First-principles data

When Cd5ZnTe6 [P31m, No. 157] is calculated with PBEsol, the volume per atom is 33.0 Å³ per atom.
We ran Stillinger-Weber (force field) on cadmoselite (CdSe) and found that its volume per atom is 27.7 Å³ per atom. Experiment gives it a volume of 28.05 Å³/atom (diffraction).
We ran PET-MAD-S 1.6 (machine-learned potential) on TiRhZn [P-3m1] and found that its volume per atom is 14.5 Å³ per atom.
When ordered Sn0.5Ge0.5Se0.625Te0.375 [Pm, No. 6] is calculated with rev-vdW-DF2, the volume per atom is 27.4 Å³ per atom.
We ran r2SCAN on Mn4VFeGe2N2 [I422, No. 97] (remark: doubtful) and found that its volume per atom is 12.0 Å³ per atom.
We ran MACE-MPA-0 (machine-learned potential) on Sr2Ni2SbAsN [P1, No. 1] and found that its volume per atom is 20.5 Å³ per atom.
We ran r2SCAN on LaYZn4Ga4 [Cmmm] and found that its volume per atom is 18.7 Å³ per atom.
We ran SevenNet-l3i5 (machine-learned potential) on LuWN3 [C2/c, No. 15] and found that its volume per atom is 15.3 Å³ per atom.
We ran PET-OMAD-S (machine-learned potential) on Cu3Ga [Pm-3m, No. 221] and found that its volume per atom is 12.0 Å³ per atom.
We ran HSE06 on SrYLuF8 [C2] and found that its volume per atom is 13.2 Å³ per atom.
We ran GFN1-xTB (tight binding) on CoRu8 [C2/m, No. 12] and found that its volume per atom is 13.6 Å³ per atom.
We ran PBEsol on ordered Zn0.75Hg0.25S0.5Se0.5 [C2, No. 5] and found that its volume per atom is 22.2 Å³ per atom.
We ran MACE-MPA-0 (machine-learned potential) on Li3TaO4 [C2/m] and found that its volume per atom is 9.7 Å³ per atom. In experiments on Li3TaO4 (C2/c), the volume is 9.43 Å³/atom (293 K, diffraction).
We ran PBEsol on Co6HfTi2Si6 [Fmmm] and found that its volume per atom is 12.6 Å³ per atom.
We ran PBEsol on tetragonal GeP [I4mm] and found that its volume per atom is 17.6 Å³ per atom. As measured, GeP (C2/m) has a volume of 20.75 Å³/atom (90 K, diffraction).
We ran PBEsol on CoPt3 [R-3m, No. 166] and found that its volume per atom is 14.1 Å³ per atom. In experiments on CoPt3 (Pm-3m), the volume is 14.06 Å³/atom (diffraction).